Computed values

1. monoclinic ordered MgS0.75Te0.25 (Pm): GGA-PBEsol average volume per atom 24.8 Å3/atom
2. trigonal CsRbZrF6 (P-3m1): vdW-DF average volume per atom 20.1 Å3/atom
3. tetragonal MnPdNiAl (P4mm): GGA-PBE average volume per atom 13.6 Å3/atom
4. Al5InP6 (Cm): PET-OMAD-S+D3(BJ) (machine-learned potential) average volume per atom 20.7 Å3/atom
5. monoclinic LuVAs2Cl2 (Pm): PBE+D3(BJ) average volume per atom 22.9 Å3/atom
6. low-temperature LaIr2Si2: PET-OMat-S (machine-learned potential) average volume per atom 17.7 Å3/atom; vs experiment: volume 17.18 Å³/atom (diffraction)
7. trigonal KAgIn2Se2 (P-3m1): GGA-PBE average volume per atom 27.4 Å3/atom
8. ScInN2 (P4/mmm): LAK average volume per atom 12.4 Å3/atom
9. CdI2-type MgBr2 (P-3m1): PBEsol+D3(BJ) average volume per atom 24.8 Å3/atom
10. triclinic LuScSiGeO7 (P1): GGA-PBE average volume per atom 12.7 Å3/atom
11. Mg2CdZnO4 (R3m): GGA-PBE average volume per atom 10.7 Å3/atom
12. tetradymite (Bi2Te2S) (R-3m): r2SCAN+D3(BJ) average volume per atom 31.8 Å3/atom; vs experiment: volume 32.48 Å³/atom (diffraction)